ordered Rb3AuI0.5Br1.5 (C2)
functional: DFT (r2SCAN)
CBM effective mass: 0.76 m₀

BiF5Sn (C2/c)
functional: LC-ωPBE
computed minimum direct energy gap: 8.916 eV

sodium zinc arsenate (I-4), -2% uniaxial deformation along [100]
functional: hybrid DFT (HSE06)
computed energy band gap: 4.99 eV

molybdic oxide-II, (001) plane strained biaxially by +4.5%
functional: rVV10
lowest Γ-point phonon frequency excluding acoustic modes (imaginary reported as negative): 97.18 cm-1

Ge2HfNbSc2 (P-4m2), keeping the Sc2TiNbGe2 lattice
functional: hybrid DFT (HSE06)
lowest Γ-point phonon frequency excluding acoustic modes (imaginary reported as negative): 130.7 cm-1

ordered PdAl0.5Ga0.5Te4 (P-1)
functional: DFT (PBEsol)
Ga–neighbour distance averaged over the 6 closest atoms: 2.797 Å

As2Ca3MgN6 (P1)
functional: PET-OMat-S (machine-learned potential)
bulk modulus B0: 105 GPa

1T-palladium diselenide, P = 15 GPa
functional: PET-MAD-S 1.6 (machine-learned potential)
mean atomic volume: 17.3 Å³ per atom
experimental value: PdSe2 (Pbca) at ambient pressure: volume = 21.20 Å³/atom (diffraction)

Ba2Cu (I4/mmm), keeping the Ba2Ag lattice
functional: HISS
D(E) averaged from about 0.2 eV below to about 0.2 eV above EF: 0.971 states/eV per atom
mean Fermi velocity ⟨vF⟩: 4.069 10⁵ m/s

dihafnium sulfide (P63/mmc)
functional: SCAN
computed energy band gap: 0.00 eV

O8SbV2Y (P2)
functional: DFT (r2SCAN)
remark: doubtful
directional harmonic mean hole mass ⟨1/mh*⟩⁻¹: 1.811 m₀

CSbZr2 (R-3m)
functional: PET-OMat-S (machine-learned potential)
lowest Γ-point phonon frequency excluding acoustic modes (imaginary reported as negative): 84.13 cm-1

AlInTe3 (P21/m), +2.4% [010]/[001] shear strain
functional: mBEEF
computed minimum direct energy gap: 0.990 eV

ordered LaCuGe0.5Sn0.5 (P-6m2)
functional: DFT (PBEsol)
in-plane ρ0 × λ (⊥ c): 34.53 10⁻¹⁶ Ω m²
out-of-plane (c-axis) ρλ product: 98.92 10⁻¹⁶ Ω m²
Poisson's ratio (Voigt–Reuss–Hill average): 0.265
isotropic aggregate VP: 4.344 km/s
transverse sound velocity vt of the polycrystalline aggregate: 2.456 km/s
ΘD (elastic): 287.2 K

ordered K0.2Na0.8Br (R-3m)
functional: DFT (PBEsol)
heat of formation: -1.70 eV atom⁻¹

CsVTe3 (C2221)
functional: DFT (r2SCAN)
heat of formation: -0.69 eV atom⁻¹

Pd7Ti (I4/mmm), (100) plane strained biaxially by +1.2%
functional: PET-OMAD-S (machine-learned potential)
lowest Γ-point phonon frequency excluding acoustic modes (imaginary reported as negative): 97.82 cm-1

ordered CdPbS0.5Se1.5 (P3m1)
functional: DFT (r2SCAN)
directional harmonic mean hole mass ⟨1/mh*⟩⁻¹: 0.730 m₀

Ti2Sn2Te3SSe4 (P1)
functional: MACE-MPA-0 (machine-learned potential)
heat of formation: -0.48 eV atom⁻¹

PdNiGeSi (Pmn21)
functional: DFT-LDA
remark: doubtful: it includes the strain energy of another functional's geometry
heat of formation: -0.48 eV atom⁻¹

Sc2In2YN5 (R-3m)
functional: DFT (PBEsol)
single-crystal elastic constant C13: 97.50 GPa
single-crystal elastic constant C33: 364.3 GPa
single-crystal elastic constant C44: 105.8 GPa
Poisson's ratio (Voigt–Reuss–Hill average): 0.241
isotropic aggregate VP: 7.331 km/s
transverse sound velocity vt of the polycrystalline aggregate: 4.284 km/s

AgAuTa10 (C2/m)
functional: HSEsol
mean atomic volume: 17.4 Å³ per atom

AuGdSTe (R-3m)
functional: rVV10
mean atomic volume: 27.9 Å³ per atom

I5PRb2 (I4mm)
functional: HISS
computed minimum direct energy gap: 2.942 eV
directional harmonic mean hole mass ⟨1/mh*⟩⁻¹: 1.549 m₀
VRH shear modulus G: 4.91 GPa
aggregate Young's modulus Y (VRH): 12.50 GPa
single-crystal elastic constant C11: 15.05 GPa
single-crystal elastic constant C12: 5.26 GPa

AgAl4CuSi2Sr2 (C2)
functional: hybrid DFT (HSE06)
heat of formation: -0.32 eV atom⁻¹

aluminum monoxycarbide (R-3m)
functional: vdW-DF
single-crystal elastic constant C13: 62.46 GPa
single-crystal elastic constant C33: 373.2 GPa
single-crystal elastic constant C44: 100.1 GPa
Poisson's ratio (Voigt–Reuss–Hill average): 0.221
isotropic aggregate VP: 10.02 km/s
transverse sound velocity vt of the polycrystalline aggregate: 5.997 km/s

TiMo2Ru (I4/mmm)
functional: PET-MAD-S 1.6 (machine-learned potential)
bulk modulus B0: 177 GPa

CdRh2Zr3 (Fmmm)
functional: PET-MAD-S 1.6 (machine-learned potential)
remark: doubtful: it relaxed to a cell whose proportions differ from the given one's by over 8%; without LO-TO splitting
highest phonon wavenumber at q = 0 (without LO–TO splitting): 226 cm-1

AlZr (P-3m1)
functional: AM05
mean atomic volume: 19.8 Å³ per atom

β-niobium subcarbide
functional: DFT (PBEsol)
heat of formation: -0.56 eV atom⁻¹
experimental value: Nb2C (phase not stated): formation enthalpy = -45.4 kcal/mol (298 K)

Au2Ca (Imma)
functional: optB88-vdW
D(E) averaged from about 0.2 eV below to about 0.2 eV above EF: 0.311 states/eV per atom

HfRu2Cd (P4/mmm)
functional: rSCAN
mean atomic volume: 16.4 Å³ per atom